DFT results

Task: estimate the r2SCAN+U+rVV10 result for Ti8O13 in P-1.
Answer: volume per atom 10.9 Å3/atom

Q: What does DFT-r2SCAN give for ordered Hf$_{1.5}$Zr$_{0.5}$C in R$\bar{3}$m?
A: The volume per atom is 16.6 Å3/atom.

Task: estimate the DFT-r2SCAN result for Fe$_{6}$NbGe$_{6}$ in P6/mmm.
Answer: volume per atom 13.6 Å3/atom
Experimentally, it has a volume of 13.40 Å³/atom (diffraction).

Task: estimate the DFT-r2SCAN result for Sn$_{2}$Sr$_{3}$O$_{7}$ in Cmcm.
Answer: volume per atom 14.2 Å3/atom
Measurements on it find a volume of 14.12 Å³/atom (diffraction).

Task: estimate the r2SCAN+rVV10 result for Pb$_{3}$La$_{7}$O$_{2}$ in Cmmm.
Answer: volume per atom 26.9 Å3/atom

Q: What does r2SCANh give for Hg$_{2}$MgO$_{3}$ in Cmc2$_{1}$?
A: The volume per atom is 15.3 Å3/atom.

Task: estimate the DFT-r2SCAN result for PbYb in P4/mmm.
Answer: volume per atom 28.3 Å3/atom
In the lab, it shows a volume of 28.72 Å³/atom (diffraction).

Q: What does DFT-r2SCAN give for In$_{4}$NiSr in Cmcm?
A: The volume per atom is 23.5 Å3/atom.

Task: estimate the DFT-r2SCAN result for orthorhombic silver(I) chromate.
Answer: volume per atom 13.7 Å3/atom
Measurements on it find a volume of 13.99 Å³/atom (diffraction).

Q: What does DFT-r2SCAN give for Mo$_{2}$W$_{3}$Nb$_{4}$ in P$\bar{3}$m1?
A: The volume per atom is 16.6 Å3/atom.

Task: estimate the r2SCAN+rVV10 result for rhombohedral Bi2Te3 in R-3m.
Answer: volume per atom 35.5 Å3/atom
Experimentally, it has a volume of 33.95 Å³/atom (diffraction).

Task: estimate the r2SCAN0 result for K2Al2Sb2O7 in P-3m1.
Answer: volume per atom 16.9 Å3/atom
As measured, it has a volume of 17.00 Å³/atom (293 K, diffraction).

Q: What does DFT-r2SCAN give for corundum (aluminum oxide)?
A: The volume per atom is 8.5 Å3/atom.
In the lab, it shows a volume of 8.47 Å³/atom (diffraction).

Task: estimate the DFT-PBEsol result for Cu$_{2}$YSi$_{2}$ in I4/mmm.
Answer: volume per atom 15.3 Å3/atom

Task: estimate the DFT-r2SCAN result for double perovskite InNaCs$_{2}$F$_{6}$.
Answer: volume per atom 17.5 Å3/atom
Measurements on it find a volume of 17.65 Å³/atom (diffraction).

Task: estimate the DFT-r2SCAN result for Mg3Ru2O9 in P-1.
Answer: volume per atom 11.4 Å3/atom